{"formula": "rhombohedral Sn₂FeMgO₆", "sg": "R3, #146", "xc": "r2SCAN", "volume [Å3/atom]": 11.5}
{"formula": "cubic CuPt₇", "sg": "Fm3̄m, #225", "case": "-1% uniaxial deformation along [111]", "measured": "unstrained CuPt7 (Fm-3m): volume 14.77 Å³/atom (diffraction)", "xc": "GFN1-xTB (tight binding)", "volume [Å3/atom]": 16.8}
{"formula": "monoclinic BiLaRb₂Se₄", "sg": "P2/m, #10", "case": "under 1 GPa", "xc": "r2SCAN", "volume [Å3/atom]": 32.4}
{"formula": "orthorhombic Cu₃Au₄Ru", "sg": "Pmmm, #47", "xc": "PET-OMat-S (machine-learned potential)", "volume [Å3/atom]": 15.3}
{"formula": "cubic Ag₃Mo₄O₁₂", "sg": "Im3̄, #204", "xc": "SevenNet-0 (machine-learned potential)", "volume [Å3/atom]": 12.7}
{"formula": "monoclinic C₄H₁₀F₄GeS₂", "sg": "P2₁/c, #14", "measured": "volume 10.28 Å³/atom (120 K, diffraction)", "xc": "r2SCAN+D3(BJ)", "volume [Å3/atom]": 9.9}
{"formula": "orthorhombic Ni₃CoV₄Si₄", "sg": "Pmm2, #25", "xc": "HISS", "volume [Å3/atom]": 13.1}
{"formula": "orthorhombic WTaZr", "sg": "Imma, #74", "xc": "r2SCAN", "volume [Å3/atom]": 19.3}
{"formula": "InAl3As2P2", "sg": "P3m1", "case": "-0.5% uniaxial strain along [11-20]", "xc": "HSE06", "volume [Å3/atom]": 22.8}
{"formula": "NiPdSi2", "sg": "P4mm", "xc": "LDA", "volume [Å3/atom]": 12.4}
{"formula": "Mg3CdPbSeTe4", "sg": "Cm", "xc": "r2SCAN", "volume [Å3/atom]": 35.0}
{"formula": "Pd4InSn2Sb", "sg": "I4/mmm", "xc": "r2SCAN", "volume [Å3/atom]": 20.7}
{"formula": "rhombohedral AgMnF₆", "sg": "R3̄, #148", "xc": "SevenNet-l3i5 (machine-learned potential)", "volume [Å3/atom]": 14.2}
{"formula": "Ba2La2O5", "sg": "P21/c", "xc": "SCAN", "volume [Å3/atom]": 18.0}
{"formula": "trigonal Al₂Cu₃Co₂Nb", "sg": "P3m1, #156", "xc": "PBEsol", "volume [Å3/atom]": 13.0}
{"formula": "monoclinic Cu₂B₂SSe₃", "sg": "C2, #5", "case": "C2 chemical order, 42% hetero-pairs", "xc": "MACE-MPA-0+D3(BJ) (machine-learned potential)", "volume [Å3/atom]": 16.2}